Calculated properties

formula  symmetry  system  functional  volume [Å³/atom]  measured
Co15AuGa16  Fm-3m  -  DFT (r2SCAN)  12.0  -
orthorhombic lanthanum orthotellurate  P2₁2₁2₁  -  DFT (r2SCAN)  15.1  -
triclinic Al₇Au₂₃CuILa₁₆  P1  -  DFT (r2SCAN)  24.3  -
orthorhombic Au₅Cu  Imm2  -  DFT (r2SCAN)  17.1  -
monoclinic As₃BiO₆  Pc  -  hybrid DFT (HSE06)  17.5  -
Si5O4Se6  I-4  -  DFT (r2SCAN)  28.0  -
fergusonite gadolinium niobate  -  -  DFT (r2SCAN)  12.7  -
orthorhombic GeIr₃MgSb  Pnma  without spin polarization  DFT (r2SCAN)  17.0  -
SiC  P63  -  DFT (r2SCAN)  10.4  SiC (R3m): volume = 10.33 Å³/atom (diffraction)
monoclinic CuO₃Ta  C2/m  -  r²SCAN+U+rVV10  13.7  -
ZnAl2SiN4  Pmn21  -  hybrid DFT (HSE06)  10.3  -
trigonal Cr₂In₂N₅Ti₄  P3̄m1  -  DFT (r2SCAN)  11.8  -
U4Zr5C9  I4/mmm  -  DFT (r2SCAN)  14.1  -
tetragonal AsNbSi  P4/nmm  -  DFT-PBEsol  15.8  volume = 16.04 Å³/atom (diffraction)
Sn3Se4S  C2/m  -  r²SCAN+rVV10  32.5  -
monoclinic Ge₂STe  P2₁/c  -  r²SCAN+rVV10  25.2  -
3R-tantalum disulfide  -  -  rev-vdW-DF2  19.3  TaS2 (Fmm2): volume = 35.06 Å³/atom (diffraction)
orthorhombic BIn₃O₆  Pnma  -  DFT (r2SCAN)  11.6  -
orthorhombic F₆O₂SbV  Amm2  -  r²SCAN+rVV10  12.3  -
Ga(OH)2F  Cc  -  DFT (r2SCAN)  8.4  -
orthorhombic IrSiTb  Pnma  -  DFT-PBEsol  17.6  volume = 17.88 Å³/atom (diffraction)
tetragonal Ag₂SiTe₄Zn  I4̄  -  hybrid DFT (HSE06)  30.1  -
NaGeN  P63mc  -  DFT (r2SCAN)  14.2  -
trigonal Ga₂GeTe₂  P3̄m1  -  r²SCAN+rVV10  28.8  -
tetragonal As₂Fe₄Si  I4/mcm  -  DFT (r2SCAN)  13.4  -
Ta4Os  I4/m  -  DFT (r2SCAN)  17.1  -
HgAu2SiTe4  P-4  -  r²SCAN+rVV10  30.5  -
tetragonal PdRe₄Ti₃V₂  P4/mmm  -  DFT (r2SCAN)  14.6  -
CsPd2Sb  Pmmn  -  r²SCAN+rVV10  28.8  -
rhombohedral Ag₂Ga₃In₇S₁₆  R3m  -  DFT (r2SCAN)  21.9  -
AcAlN2  P21/c  -  DFT (r2SCAN)  15.7  -
monoclinic Cs₂Cu₄MoSe₄Te₄Ti  C2  -  DFT (r2SCAN)  33.1  -